Simulation summary

When Nd2Fe2O3Se2 [I4/mmm] is calculated with r2SCAN shifted to the HSE06 gap, the refractive index at long wavelengths is 2.34, the electronic permittivity is 5.46, the refractive index at 589 nm is 2.43, the birefringence at long wavelengths is 0.159, the birefringence at 589 nm is 0.204 and the Abbe number is 18.
We ran r2SCAN shifted to the HSE06 gap on NaAcOSe [P4/nmm] and found that its refractive index at long wavelengths is 2.16, its electronic permittivity is 4.65, its refractive index at 589 nm is 2.25, its birefringence at long wavelengths is 0.055, its birefringence at 589 nm is 0.069 and its Abbe number is 16.
We ran r2SCAN+rVV10 shifted to the HSE06 gap on PuOCl2 [Immm] and found that its refractive index at long wavelengths is 2.02, its electronic permittivity is 4.09, its refractive index at 589 nm is 2.12, its birefringence at long wavelengths is 0.411, its birefringence at 589 nm is 0.542 and its onset of direct absorption at 1 per μm is 3.05 eV.
When Li13P4N10Cl3 [Fm-3m] is calculated with r2SCAN shifted to the HSE06 gap, the refractive index at long wavelengths is 1.85, the electronic permittivity is 3.41, the refractive index at 589 nm is 1.87, the Abbe number is 45, the onset of direct absorption at 1 per μm is 6.06 eV and the computed onset above band gap is 1.00 eV.
We ran r2SCAN shifted to the HSE06 gap on NaCuTiO3 [Pnma] and found that its refractive index at long wavelengths is 2.16, its electronic permittivity is 4.65, its refractive index at 589 nm is 2.27, its birefringence at long wavelengths is 0.215, its birefringence at 589 nm is 0.277 and its Abbe number is 13.
We ran r2SCAN+rVV10 shifted to the HSE06 gap on RbAgThS3 [Cmcm] and found that its refractive index at long wavelengths is 2.30, its electronic permittivity is 5.28, its refractive index at 589 nm is 2.42, its birefringence at long wavelengths is 0.184, its birefringence at 589 nm is 0.225 and its Abbe number is 14.
When K2AgVS4 [Fddd] is calculated with r2SCAN+rVV10 shifted to the HSE06 gap, the refractive index at long wavelengths is 2.29, the electronic permittivity is 5.25, the refractive index at 589 nm is 2.55, the birefringence at long wavelengths is 0.148, the birefringence at 589 nm is 0.181 and the onset of direct absorption at 1 per μm is 2.44 eV.
When MgHfO3 [Pnma] is calculated with r2SCAN shifted to the HSE06 gap, the refractive index at long wavelengths is 1.95, the electronic permittivity is 3.81, the refractive index at 589 nm is 1.98, the birefringence at long wavelengths is 0.028, the birefringence at 589 nm is 0.030 and the Abbe number is 45.
When La2CoPdO6 [R-3] is calculated with r2SCAN+U shifted to the HSE06 gap, the refractive index at long wavelengths is 2.65, the electronic permittivity is 7.04, the refractive index at 589 nm is 3.05, the birefringence at long wavelengths is 0.071, the birefringence at 589 nm is 0.062 and the onset of direct absorption at 1 per μm is 2.51 eV.
We ran r2SCAN+rVV10 shifted to the HSE06 gap on Tl2PdBr3F [Amm2] and found that its refractive index at long wavelengths is 2.17, its electronic permittivity is 4.69, its refractive index at 589 nm is 2.29, its birefringence at long wavelengths is 0.262, its birefringence at 589 nm is 0.349 and its onset of direct absorption at 1 per μm is 2.55 eV.
We ran r2SCAN+rVV10 shifted to the HSE06 gap on NH4AlF4 [P42/mbc] and found that its refractive index at long wavelengths is 1.42, its electronic permittivity is 2.01, its refractive index at 589 nm is 1.42, its birefringence at long wavelengths is 0.011, its birefringence at 589 nm is 0.012 and its Abbe number is 130. In experiments on NH4AlF4 (phase not stated), the refractive index is 1.4 (at 589 nm).
We ran r2SCAN+rVV10 shifted to the HSE06 gap on K2GaAs2 [P21/c] and found that its refractive index at long wavelengths is 2.52, its electronic permittivity is 6.35, its refractive index at 589 nm is 3.01, its birefringence at long wavelengths is 0.691, its birefringence at 589 nm is 1.239 and its onset of direct absorption at 1 per μm is 1.91 eV.
When BaIn4Se7 [Pmn21] is calculated with r2SCAN+rVV10 shifted to the HSE06 gap, the refractive index at long wavelengths is 2.58, the electronic permittivity is 6.68, the refractive index at 589 nm is 2.91, the birefringence at long wavelengths is 0.193, the birefringence at 589 nm is 0.288 and the onset of direct absorption at 1 per μm is 2.24 eV.
When MnFeSi2O6 [C2/c] is calculated with r2SCAN+U shifted to the HSE06 gap, the refractive index at long wavelengths is 1.73, the electronic permittivity is 3.01, the refractive index at 589 nm is 1.76, the birefringence at long wavelengths is 0.039, the birefringence at 589 nm is 0.042 and the Abbe number is 48.
When C24H23NO5S [P1] is calculated with r2SCAN+rVV10 shifted to the HSE06 gap, the refractive index at long wavelengths is 1.76, the electronic permittivity is 3.10, the refractive index at 589 nm is 1.82, the birefringence at long wavelengths is 0.283, the birefringence at 589 nm is 0.343 and the Abbe number is 16.
When NaTi2(P2O7)2 [P1] is calculated with r2SCAN+U shifted to the HSE06 gap, the refractive index at long wavelengths is 1.72, the electronic permittivity is 2.97, the refractive index at 589 nm is 1.68, the birefringence at long wavelengths is 0.050, the birefringence at 589 nm is 0.154 and the onset of direct absorption at 1 per μm is 1.96 eV.
When Nb2PS10 [P21212] is calculated with r2SCAN+rVV10 shifted to the HSE06 gap, the refractive index at long wavelengths is 2.42, the electronic permittivity is 5.85, the refractive index at 589 nm is 2.58, the birefringence at long wavelengths is 0.248, the birefringence at 589 nm is 0.343 and the onset of direct absorption at 1 per μm is 2.73 eV.
We ran r2SCAN+rVV10 shifted to the HSE06 gap on Rb4Ce3YS8 [R-3m] and found that its refractive index at long wavelengths is 1.99, its electronic permittivity is 3.98, its refractive index at 589 nm is 2.05, its birefringence at long wavelengths is 0.086, its birefringence at 589 nm is 0.100 and its Abbe number is 24.
We ran r2SCAN+rVV10 shifted to the HSE06 gap on Mg4MnTe5 [I-4] and found that its refractive index at long wavelengths is 2.27, its electronic permittivity is 5.15, its refractive index at 589 nm is 2.40, its birefringence at long wavelengths is 0.001, its birefringence at 589 nm is 0.001 and its Abbe number is 13.
When Ba2AuAs [Fm-3m] is calculated with r2SCAN+rVV10 shifted to the HSE06 gap, the refractive index at long wavelengths is 3.93, the electronic permittivity is 15.4, the refractive index at 589 nm is 3.14, the onset of direct absorption at 1 per μm is 1.23 eV, the computed onset above band gap is 0.31 eV and the onset of direct absorption at 10 per μm is 1.29 eV.
We ran r2SCAN+rVV10 shifted to the HSE06 gap on C10H13Cl3N4Ni [Cc] and found that its refractive index at long wavelengths is 1.75, its electronic permittivity is 3.05, its refractive index at 589 nm is 1.79, its birefringence at long wavelengths is 0.281, its birefringence at 589 nm is 0.307 and its Abbe number is 26.
We ran r2SCAN shifted to the HSE06 gap on CeAg8Se6 [R-3] and found that its refractive index at long wavelengths is 2.98, its electronic permittivity is 8.89, its refractive index at 589 nm is 3.26, its birefringence at long wavelengths is 0.163, its birefringence at 589 nm is 0.607 and its onset of direct absorption at 1 per μm is 1.73 eV.
When CaMg30FeO32 [P4/mmm] is calculated with r2SCAN+U shifted to the HSE06 gap, the refractive index at long wavelengths is 1.73, the electronic permittivity is 3.00, the refractive index at 589 nm is 1.75, the birefringence at long wavelengths is 0.002, the birefringence at 589 nm is 0.002 and the Abbe number is 55.
When CdTeO4 [P2/c] is calculated with r2SCAN shifted to the HSE06 gap, the refractive index at long wavelengths is 1.99, the electronic permittivity is 3.97, the refractive index at 589 nm is 2.06, the birefringence at long wavelengths is 0.060, the birefringence at 589 nm is 0.064 and the onset of direct absorption at 1 per μm is 3.02 eV.
We ran r2SCAN+rVV10 shifted to the HSE06 gap on RbNbCl6 [R-3] and found that its refractive index at long wavelengths is 2.03, its electronic permittivity is 4.11, its refractive index at 589 nm is 2.15, its birefringence at long wavelengths is 0.001, its birefringence at 589 nm is 0.007 and its Abbe number is 9.7.
We ran r2SCAN shifted to the HSE06 gap on Ba3(PSe4)(PO4) [P-1] and found that its refractive index at long wavelengths is 2.13, its electronic permittivity is 4.55, its refractive index at 589 nm is 2.24, its birefringence at long wavelengths is 0.078, its birefringence at 589 nm is 0.131 and its onset of direct absorption at 1 per μm is 2.65 eV.
We ran r2SCAN+rVV10 shifted to the HSE06 gap on Cd4Se3S [Pmn21] and found that its refractive index at long wavelengths is 2.42, its electronic permittivity is 5.87, its refractive index at 589 nm is 2.65, its birefringence at long wavelengths is 0.011, its birefringence at 589 nm is 0.038 and its onset of direct absorption at 1 per μm is 1.76 eV. In experiments on CdSe0.75S0.25 (alloy, P63mc), the refractive index is 2.38 (film, transmission).
We ran r2SCAN shifted to the HSE06 gap on Sr2PdSnO6 [P21/c] and found that its refractive index at long wavelengths is 2.48, its electronic permittivity is 6.16, its refractive index at 589 nm is 2.82, its birefringence at long wavelengths is 0.026, its birefringence at 589 nm is 0.036 and its onset of direct absorption at 1 per μm is 2.37 eV.
When Pb3Cd2O8 [C2/m] is calculated with r2SCAN shifted to the HSE06 gap, the refractive index at long wavelengths is 2.20, the electronic permittivity is 4.84, the refractive index at 589 nm is 2.45, the birefringence at long wavelengths is 0.042, the birefringence at 589 nm is 0.087 and the onset of direct absorption at 1 per μm is 1.97 eV.
We ran r2SCAN+rVV10 shifted to the HSE06 gap on Rb2KBiBr6 [P21/c] and found that its refractive index at long wavelengths is 1.87, its electronic permittivity is 3.48, its refractive index at 589 nm is 1.93, its birefringence at long wavelengths is 0.012, its birefringence at 589 nm is 0.013 and its Abbe number is 18.
When Ba2ZnRhO6 [Fm-3m] is calculated with r2SCAN shifted to the HSE06 gap, the refractive index at long wavelengths is 3.00, the electronic permittivity is 9.02, the refractive index at 589 nm is 2.27, the onset of direct absorption at 1 per μm is 1.55 eV, the computed onset above band gap is 0.36 eV and the onset of direct absorption at 10 per μm is 1.63 eV.
We ran r2SCAN shifted to the HSE06 gap on AuPa(PO4)2 [C2/m] and found that its refractive index at long wavelengths is 1.71, its electronic permittivity is 2.93, its refractive index at 589 nm is 1.75, its birefringence at long wavelengths is 0.038, its birefringence at 589 nm is 0.050 and its Abbe number is 20.